DFT results

At the LDA (VWN) level, B2 rhodium aluminide shows a near-Fermi-level density of states (DOS, window half-width ≈ 0.2 eV) of 0.273 states/eV per atom and a Fermi velocity averaged over the Fermi surface of 5.667 10⁵ m/s.

According to MACE-MPA-0 (machine-learned potential), CoPd5Si2Ge [Pm, monoclinic] (remark: without LO-TO splitting) has a maximum zone-center phonon frequency (no LO-TO splitting) of 361 cm⁻¹.

At the PET-OMAD-S (machine-learned potential) level, Ga3N2P [P3m1, trigonal] shows a mean atomic volume of 13.9 Å^3/atom.

According to r2SCAN, ZnCd5SSe5 [Cm, monoclinic] (+2.4% [010] uniaxial strain, lateral dimensions fixed) has an electron band mass of 0.10 m_0.

At the EAM (force field) level, Al11W2Ti3 [P4mm, tetragonal] (-1.6% axial strain in the [110] direction) shows a mean atomic volume of 16.9 Å^3/atom.

Measurements on PbSe (Fm-3m) find a volume of 28.67 Å³/atom (298 K, diffraction). According to rev-vdW-DF2, rocksalt lead selenide has a mean atomic volume of 29.4 Å^3/atom.

At the PET-MAD-S 1.6 (machine-learned potential) level, V2Se8I [I422, tetragonal] shows a K0 of 21 GPa.

At the PBE level, ferruccite (sodium tetrafluoroborate) [Cmcm, orthorhombic] (biaxially strained by +2% in the (001) plane, cell otherwise fixed) shows a static relative permittivity of 5.6.

At the EAM (force field) level, PdPt2Ti [P4mm, tetragonal] shows a minimum optical phonon frequency ω_min at the Γ point (imaginary modes negative) of 75.07 cm⁻¹.

At the PET-OMat-S (machine-learned potential) level, Nb4Ti4Si5Ge3 [Pm, monoclinic] (+0.75% axial strain in the [100] direction) shows a mean atomic volume of 16.0 Å^3/atom.

According to r2SCAN+rVV10, HfSnO3 [R-3, rhombohedral] has a mean atomic volume of 16.9 Å^3/atom.

According to PBE, ordered Ga0.4Al0.6Sb [Cm, monoclinic] (biaxially strained by -4.5% in the (001) plane, cell otherwise fixed) has an average nearest-neighbour interatomic distance of 2.604 Å, a shortest Sb nearest-neighbour distance of 2.597 Å and a longest Sb bond length in the first coordination shell of 2.638 Å.

At the PBEsol level, wolframite-type scandium tantalate [P2/c, monoclinic] (under biaxial strain of +1.6% in the (100) plane) shows a unit-cell edge length a of 4.711 Å, a unit-cell edge length b of 5.762 Å, a unit-cell edge length c of 5.179 Å, a density of 6.851 g/cm^3, an average nearest-neighbour interatomic distance of 1.961 Å and a shortest O nearest-neighbour distance of 1.901 Å.

As measured, KNbO3 (Amm2) has a = 3.971, b = 5.697, c = 5.72 Å (diffraction, on the paper's own axes). As measured, unstrained KNbO3 (rhombic, Amm2) has a density of 4.64 g/cm³. According to PBE, orthorhombic potassium niobate (-2% axial strain in the [100] direction) has a unit-cell edge length a of 3.904 Å, a unit-cell edge length b of 5.844 Å, a unit-cell edge length c of 5.889 Å, a density of 4.449 g/cm^3, an average nearest-neighbour interatomic distance of 2.059 Å and a shortest O nearest-neighbour distance of 1.862 Å.

According to PBEsol, AlGa5P3As3 [Cm, monoclinic] (+2% [100] uniaxial strain, lateral dimensions fixed) has an electron band mass of 0.08 m_0.

At the LAK level, MnCdSe2 [Cm, monoclinic] (remark: doubtful) shows a mh* (harmonic average over directions) of 0.670 m_0.

At the PET-OMAD-S+D3(BJ) (machine-learned potential) level, GaB7N8 [Imm2, orthorhombic] (pressurized to 0.5 GPa) shows a mean atomic volume of 9.6 Å^3/atom.

According to PBE+D3(BJ), ordered InTe0.5Se0.5 [R3m, rhombohedral] (under biaxial strain of -3% in the (0001) plane) has a mean atomic volume of 30.9 Å^3/atom.

According to PBE, a sheet of GaSe (remark: without LO-TO splitting) has a maximum zone-center phonon frequency (no LO-TO splitting) of 294 cm⁻¹.

As measured, Rh (Fm-3m) has a volume of 13.75 Å³/atom (diffraction). At the PBEsol level, rhodium shows a mean atomic volume of 13.5 Å^3/atom.

At the PBEsol level, Ga5As4Sb [Cm] (+3% uniaxial strain along [010]) shows a uniaxial stress σ (positive in tension) of 2.848 GPa.

At the PBE level, HfVSi4 [Amm2] shows a near-Fermi-level density of states (DOS, window half-width ≈ 0.2 eV) of 0.602 states/eV per atom.

At the PBEsol level, Sr2GaAl2Ge [Pmm2] shows an E_form of -0.44 eV atom⁻¹.

At the PBE level, MnAu [Pm-3m] (remark: not the ground state) shows a magnetization M of 2.08 μB/atom.

According to PBEsol, MoNb2TiN4 [P3m1, trigonal] has a near-Fermi-level density of states (DOS, window half-width ≈ 0.2 eV) of 0.378 states/eV per atom, an isotropic shear modulus μ (Hill approximation) of 213.7 GPa, a Young's modulus E in the Hill approximation of 528.4 GPa, an elastic modulus C11 of 565.2 GPa, an elastic modulus C12 of 211.5 GPa and an elastic modulus C13 of 180.2 GPa.

According to LDA, AlB5N6 [P-62m, hexagonal] (remark: doubtful: it includes the strain energy of another functional's geometry) has an E_form of -1.54 eV atom⁻¹.

At the PBE level, ordered Mg0.5Zn0.5O [P4/mmm, tetragonal] (+2% axial strain in the [100] direction) shows an electron band mass of 0.25 m_0.

According to GW (G0W0 from PBE), Li2Na2TeSe [R3m, rhombohedral] has a calculated band gap of 3.62 eV.

At the SevenNet-0 (machine-learned potential) level, Zr2YNaO6 [Amm2, orthorhombic] shows an E_form of -3.06 eV atom⁻¹.

According to MACE-MPA-0 (machine-learned potential), CaPb2Zr3O9 [Amm2] (+1% uniaxial strain along [010]) has a mean atomic volume of 15.2 Å^3/atom.

According to PBEsol, SMoO6 [P4/n] (remark: doubtful) has a mh* (harmonic average over directions) of 1.020 m_0.

Experiment gives EuS (Fm-3m) a band gap of 1.65 eV (bulk). According to PBEsol+U, europium sulfide [Fm-3m, cubic] has a calculated band gap of 0.00 eV.